Calculated properties

Q: What does HSE give for In2Al5As6Sb in No. 160?
A: The theoretical energy gap is 0.4 eV.

Q: What does HSE give for Na2TaVS4 in No. 174?
A: The theoretical energy gap is 0.7 eV.

Task: estimate the DD-RSH-CAM result for C20H8N2S4 in No. 14 (P = 2 GPa).
Answer: theoretical energy gap 3.3 eV

Task: estimate the GGA-PBEsol result for CuPt-ordered In2PAs.
Answer: theoretical energy gap 0.0 eV

Q: What does OFR2 give for SrPbMo2O8 in No. 82 (+1.6% [001] uniaxial strain)?
A: The theoretical energy gap is 3.0 eV.

Q: What does HSE06+D3(BJ) give for C6H5I2N in No. 19 ((010) plane strained biaxially by -1%)?
A: The theoretical energy gap is 3.8 eV.

Task: estimate the HSEsol result for In4GaB2N7 in No. 44.
Answer: theoretical energy gap 1.3 eV

Q: What does optB88-vdW give for B3N2As in R32 (-1.5% biaxial strain in the (0001) plane)?
A: The theoretical energy gap is 1.1 eV.

Task: estimate the GGA-PBEsol result for CrAlF6 in No. 225.
Answer: theoretical energy gap 1.6 eV

Q: What does TPSS give for Ca2Al2SiGeO8F2 in No. 5?
A: The theoretical energy gap is 4.9 eV.

Experiment gives unstrained CuInS2 (chalcopyrite, I-42d) a band gap of 1.53 eV (single crystal, 300 K, spectroscopic ellipsometry).
Q: What does r²SCAN0 give for CuAu-ordered CuInS2 in P-4m2 (+0.5% uniaxial strain along [110])?
A: The theoretical energy gap is 2.1 eV.

Task: estimate the optB88-vdW result for CuWS4 in P2/c (at 6 GPa).
Answer: theoretical energy gap 0.0 eV